4H-SnS2 (space group P63mc); DFT-HSE06; calculated band-gap energy: 2.13 eV [expt.: band gap 2.22 eV (4-layer polytype, optical absorption)]
trigonal Hf3Se5S (space group P31m); PBE0@PBE (remark: doubtful: the k-points may have missed a band edge, or a crossing of bands); calculated direct band gap: 2.908 eV